Simulation summary

With r2SCAN+rVV10, we obtain for barium strontium copper oxide (BaSrCu3O5) (Amm2) (biaxial ε∥ = -2%, (001) plane) a theoretical band gap of 0.00 eV.

With PBEsol+DMFT, we obtain for ordered Cd1.5Hg0.5MnTe3 (P3m1) (in the Cd3HgZn2Te6 lattice) a largest lasting moment of a d shell in the paramagnet of 4.817 μB and a largest instantaneous moment of a d shell of 4.837 μB.

With PBEsol, we obtain for CHfNbSn (P-6m2) a volume of 16.1 Å³ per atom.

Calculations on the Hf-Pt-Al compound Hf6PtAl2 (P-62m) ((11-20) plane strained biaxially by -3%, remaining dimensions unchanged) with HISS yield a density of states within about 0.2 eV of the Fermi level of 0.493 states/eV per atom, an energy relative to the unstrained cell of 37.86 meV/atom and a mean in-plane stress, positive in tension of -10.73 GPa.

Calculations on potassium actinium lanthanum selenide (K2AcLaSe4) (P2/m) with SevenNet-l3i5 (machine-learned potential) yield a volume of 34.2 Å³ per atom.

With PBEsol, we obtain for cesium nitrite (Imm2) a static permittivity of 5.2.

Calculations on CoSi (Pnma) (+1% uniaxial strain along [010]) with SevenNet-0 (machine-learned potential) (remark: without LO-TO splitting) yield a top optical phonon of 394 cm⁻¹. In experiments on unstrained CoSi (P213), the highest zone-centre phonon is 420 cm⁻¹ (single crystal, infrared reflectivity).

With PBEsol, we obtain for ZrMo2N (P4/nmm) a density of states within about 0.2 eV of the Fermi level of 0.556 states/eV per atom, a shear modulus (Hill average) of 127.0 GPa, a Young's modulus (Hill average) of 328.0 GPa, an elastic constant C11 of 458.5 GPa, an elastic constant C12 of 169.8 GPa and an elastic constant C13 of 155.2 GPa.